At the WC level, HfNiBi (F-43m) (under biaxial strain of +3% in the (110) plane, other dimensions fixed) shows a calculated band gap of 0.00 eV.
According to SevenNet-0+D3(BJ) (machine-learned potential), Ba₄BiAs₃O₁₀ (P1) has a lowest optical phonon at the zone centre (negative if imaginary) of 39.79 cm⁻¹.
At the PET-MAD-S 1.6+D3(BJ) (machine-learned potential) level, ZnAl₂SiN₄ (Pm) (remark: without LO-TO splitting) shows a top optical phonon of 954 cm⁻¹.
According to rMS-RPBEl, TiV₃CN₃ (Pm-3m) has a density of states within about 0.2 eV of the Fermi level of 0.681 states/eV per atom.
According to DFT (PBEsol), ScZr₃C (Pm-3m) has an energy of formation of -0.30 eV per atom.
At the DFT (PBEsol) level, TaCu₂Al (P4/mmm) shows an elastic constant C44 of 127.1 GPa, a Poisson's ratio (Hill average) of 0.315, a longitudinal speed of sound in a polycrystal of 5.081 km/s, a transverse speed of sound in a polycrystal of 2.641 km/s and an elastic Debye temperature of 368.6 K.
At the DFT (PBEsol) level, MgCdZnO₃ (P2₁/m) shows a calculated smallest direct gap of 1.168 eV.
According to DFT (PBEsol), In₂SeCl₄ (I4/mmm) has an elastic Debye temperature of 140.0 K.
At the rev-vdW-DF2 level, SrAl₂PtPb (Fmm2) shows a volume of 23.6 Å³ per atom.
According to DFT (PBEsol), InGa₂Al₂As₅ (Imm2) (remark: doubtful) has a mean electronic relative permittivity of 12.44 and a long-wavelength refractive index (mean over directions) of 3.527.
At the PBE0 level, BaAg₂SiS₄ (I222) shows a calculated band gap of 2.68 eV. In experiments on BaAg2SiS4 (I-42m), the band gap is 2.32 eV (powder, diffuse reflectance).
According to hybrid DFT (HSE06), CaAg₂SnSe₄ (I-4) has a calculated band gap of 1.47 eV.
At the PET-OMat-S (machine-learned potential) level, RbCsMgCl4 (I4mm) shows an energy of formation of -2.11 eV per atom.
According to MACE-MPA-0+D3(BJ) (machine-learned potential), Cd₂Hg₄Se₅S (Cm) has a bulk modulus of 46 GPa.
At the PET-OMat-S (machine-learned potential) level, InGa₃AlN₅ (R3m) ((0001) in-plane biaxial strain of -0.8%) (remark: without LO-TO splitting) shows a top optical phonon of 753 cm⁻¹.
According to rVV10, ordered W₀.₅Mo₀.₅Te₂ (R3m) has an energy of formation of -0.07 eV per atom.